monoclinic Ti3Nb2N5 [C2/m]
functional: PBEsol
lattice constant a: 10.09 Å
b-axis length: 3.014 Å
unit cell dimension c: 7.398 Å

PtCuSn2, (10-10) slab, with a thickness of about 11 Å
functional: LDA
lattice constant a: 4.084 Å
b-axis length: 5.198 Å
average distance from each atom to its closest neighbor: 2.615 Å
out-of-plane distance between the outermost atoms: 9.154 Å

trigonal In4Se3S [P3m1], Cl substitutional on S (ClS), 1 out of 4
functional: PBE+D3(BJ)
lattice constant a: 4.025 Å
unit cell dimension c: 16.45 Å
mean distance between the dopant and its 3 nearest neighbours: 2.748 Å
ΔV_atom/V_atom: 1.123 %

Heusler Co2MnGa [Fm-3m], Zn substituting for Ga, 1 in 8
functional: PBE
lattice constant a: 5.713 Å
mean distance between the dopant and its 8 nearest neighbours: 2.486 Å
ΔV_atom/V_atom: -0.166 %

fluorite-type Al2Cu [Fm-3m], Ge substituting for Al, 25% Ge
functional: r2SCAN
lattice constant a: 5.736 Å
mean distance between the dopant and its 4 nearest neighbours: 2.490 Å
ΔV_atom/V_atom: 0.170 %

hexagonal WVSe4 [P-6m2], Sc substitutional on W (Sc_W), 1 out of 4
functional: PBE+D3(BJ)
lattice constant a: 3.335 Å
unit cell dimension c: 12.45 Å
mean distance between the dopant and its 6 nearest neighbours: 2.613 Å
ΔV_atom/V_atom: 2.267 %

tetragonal Fe6Al2C [P4/mmm], Co substitutional on Fe (CoFe) (14-fold site), 1 out of 24
functional: PBEsol
lattice constant a: 3.749 Å
unit cell dimension c: 6.871 Å
mean distance between the dopant and its 2 nearest neighbours: 1.875 Å
ΔV_atom/V_atom: -0.140 %

A-type lanthanum(III) oxide
functional: PBEsol
lattice constant a: 3.906 Å
unit cell dimension c: 6.040 Å
experiment: a = 3.94, c = 6.14 Å (D5_2 type)

ThNi2P2 [P4/nmm], Ba substituting for Th, 25% Ba
functional: r2SCAN
lattice constant a: 4.125 Å
unit cell dimension c: 9.107 Å
mean distance between the dopant and its 18 nearest neighbours: 3.192 Å
ΔV_atom/V_atom: 2.583 %

rhombohedral germanium monotelluride
functional: r2SCAN
lattice constant a: 4.178 Å
unit cell dimension c: 10.97 Å
density: 6.015 g/cm³
average distance from each atom to its closest neighbor: 2.811 Å
closest atom–atom distance: 2.811 Å
experiment: a = 4.163 Å (powder X-ray diffraction), density 6.19 g/cm³ (298 K)

Hf2TaNb2C5 [C2/m]
functional: r2SCAN
lattice constant a: 10.64 Å
b-axis length: 3.202 Å
unit cell dimension c: 7.858 Å
density: 11.17 g/cm³
average distance from each atom to its closest neighbor: 2.252 Å
β (conventional cell): 119.5 deg

monoclinic Pt4GeSi3 [Pm]
functional: PBEsol
lattice constant a: 5.629 Å
b-axis length: 3.623 Å
unit cell dimension c: 5.972 Å

orthorhombic TaNb [Cmmm]
functional: PBEsol
lattice constant a: 3.271 Å
b-axis length: 4.647 Å
unit cell dimension c: 4.631 Å
density: 12.92 g/cm³
average distance from each atom to its closest neighbor: 2.835 Å
closest atom–atom distance: 2.835 Å

Fe2P [P-62m], Ni substituting for Fe (15-fold site), 16.7% Ni
functional: PBEsol
lattice constant a: 5.729 Å
unit cell dimension c: 3.387 Å
mean distance between the dopant and its 15 nearest neighbours: 2.654 Å
ΔV_atom/V_atom: -0.041 %

hexagonal Mg3Sn [P63/mmc]
functional: r2SCAN
lattice constant a: 6.288 Å
unit cell dimension c: 5.179 Å
density: 3.589 g/cm³
average distance from each atom to its closest neighbor: 3.127 Å
closest atom–atom distance: 3.121 Å

hexagonal TiMoS4 [P-6m2]
functional: PBE+D3(BJ)
lattice constant a: 3.220 Å
unit cell dimension c: 11.86 Å